Computed values

Task: estimate the DFT-r2SCAN result for AuScSn in P6_3mc.
Answer: atomic volume 21 Å3/atom
Measurements on AuScSn (F-43m) find a volume of 22.04 Å³/atom (diffraction).

Task: estimate the MEAM (force field) result for CoMn in Pmma.
Answer: lowest zone-center optical phonon frequency (negative if imaginary) 127.0 cm⁻¹

Q: What does DFT (LDA) give for AlInTe3 in Cc?
A: The mh* (harmonic average over directions) is 0.281 m_e.

Task: estimate the DFT-r2SCAN result for Cr3Si in Fm-3m (remark: doubtful).
Answer: lowest zone-center optical phonon frequency (negative if imaginary) 214.9 cm⁻¹

Q: What does MS-B86bl give for CaIrSn in P4/nmm?
A: The atomic volume is 23 Å3/atom.

Q: What does DFT-PBEsol give for AlGa2NSb2 in I-4m2?
A: The atomic volume is 20 Å3/atom.

Task: estimate the DFT-PBEsol result for LuNbO2S2 in C2.
Answer: atomic volume 16 Å3/atom

Task: estimate the DFT-PBEsol result for Al2BiSe in R-3m.
Answer: lowest zone-center optical phonon frequency (negative if imaginary) 77.42 cm⁻¹

Q: What does GFN1-xTB (tight binding) give for SnSi7 in Amm2 (+1.5% uniaxial strain along [001])?
A: The energy difference ΔE with respect to the unstrained lattice is 1.270 meV per atom and the axial stress under uniaxial loading (tensile positive) is 1.208 GPa.

Q: What does DFT-PBEsol give for ordered CsLaZn0.5Cd0.5S3 in Amm2?
A: The Debye temperature from elastic constants is 170.8 K.

Q: What does DFT (LDA) give for N3WY in R3c (-3% uniaxial strain along [11-20])?
A: The relative permittivity εr (electronic contribution, averaged over directions) is 12.41 and the long-wavelength refractive index n∞ averaged over polarisation directions is 3.522.

Task: estimate the CHGNet 0.3.0 (machine-learned potential) result for Cr2MoNb2Ta in Cmmm (+2.4% biaxial strain in the (010) plane, other dimensions held) (remark: without LO-TO splitting).
Answer: top zone-centre optical mode 229 cm⁻¹